Simulation summary

RbBe₂F₅ (C2, no. 5), shear strain of +6.75% between the [001] and [010] directions | r²SCAN | static permittivity 4.7
ZrGeO₄ (Cmmm, no. 65) | GGA-PBEsol | static permittivity 24.7
Ba₃PbZr₂O₉ (P3̄m1, no. 164) | GGA-PBEsol | static permittivity 55.3
orthorhombic perovskite YInO₃ | r2SCAN+D3(BJ)-ATM | static permittivity 35.7 [expt.: YInO3 (hexagonal, P63cm): static permittivity 10 (298 K, impedance analysis)]
Li₂SiF₆ (P3̄1m, no. 162) | GGA-PBEsol | static permittivity 7.5
MgSe (P4₂/mnm, no. 136), (100)-plane biaxial strain: +0.8% | GGA-PBEsol | static permittivity 7.0
Au3VTe4 (P-43m) | GGA-PBEsol (remark: doubtful) | static permittivity 15.8
SnZn₃Se₂STe (Cm, no. 8) | GGA-PBEsol | static permittivity 15.8
CdIn₂SnO₆ (R3, no. 146) | GGA-PBEsol (remark: doubtful) | static permittivity 13.3
LiScPb₂O₆ (R3, no. 146) | GGA-PBEsol (remark: doubtful) | static permittivity 18.7
tetragonal BaWO₄, (001)-plane biaxial strain: -1% | GGA-PBEsol | static permittivity 9.3 [expt.: unstrained BaWO4 (scheelite, I41/a): static permittivity 8.1 (ceramic, microwave frequency)]
GaAlN₂ (Cm, no. 8) | r²SCAN | static permittivity 9.0
SrCa₃TeS₃ (Amm2, no. 38) | r2SCAN+D3(BJ)-ATM | static permittivity 12.6
CO₂ (C2, no. 5), (001)-plane biaxial strain: -2% | GGA-PBEsol | static permittivity 5.4 [expt.: unstrained CO2 (Pa-3): static permittivity 2.12 (polycrystal, 96% dense, time-domain reflectometry)]
Ta2O5 (Cmmm) | GGA-PBEsol (remark: doubtful: two programs disagree under PBEsol) | static permittivity 194.4 [expt.: Ta2O5 (phase not stated): static permittivity 25 (bulk material)]
BaSrCa2O2Se2 (P3m1) | r2SCAN+D3(BJ) | static permittivity 9.3
Li₄NBr (R3̄m, no. 166) | GGA-PBEsol | static permittivity 9.8
Rb₂CaMgSb₂ (P4̄m2, no. 115) | GGA-PBEsol (remark: doubtful) | static permittivity 11.9
Sr2H3Br (P-3m1) | r2SCAN+D3(BJ) | static permittivity 10.1
KTaO₃ (Amm2, no. 38) | GGA-PBEsol | static permittivity 512.0 [expt.: KTaO3 (Pm-3m): static permittivity 242 (298 K, at 200 kHz)]
chalcopyrite CuAlS2 (I-42d), +3% uniaxial strain along [001], other dimensions held | r2SCAN+D3(BJ) | static permittivity 8.0 [expt.: unstrained CuAlS2 (I-42d): static permittivity 7]
GeSn₂C₃ (P3m1, no. 156) | GGA-PBEsol (remark: doubtful) | static permittivity 13.1
Li₂RbPS₄ (I4̄2m, no. 121) | SOGGA | static permittivity 7.4
GaAsO₄ (F4̄3m, no. 216) | r²SCAN | static permittivity 4.9
Li₂YBiTe₄ (P2/m, no. 10) | GGA-PBEsol | static permittivity 39.2
Al₂CS (P4̄m2, no. 115) | GGA-PBEsol | static permittivity 10.8
K₂NaIrH₆ (Fm3̄m, no. 225), (110)-plane biaxial strain: +0.8% | GGA-PBEsol | static permittivity 9.1
Sr3BeN2O (P4/mmm) | GGA-PBEsol (remark: doubtful) | static permittivity 20.0
Li6PO5Cl (F-43m) | r²SCAN | static permittivity 25.6
CsSrCO₃F (P6̄m2, no. 187) | GGA-PBEsol | static permittivity 7.3
NaAuBaTeSe (P2, no. 3), -0.8% strain applied along the [010] axis | GGA-PBEsol | static permittivity 12.3
KLi2VO4 (I-42m), at 2.5 GPa | GGA-PBEsol | static permittivity 7.8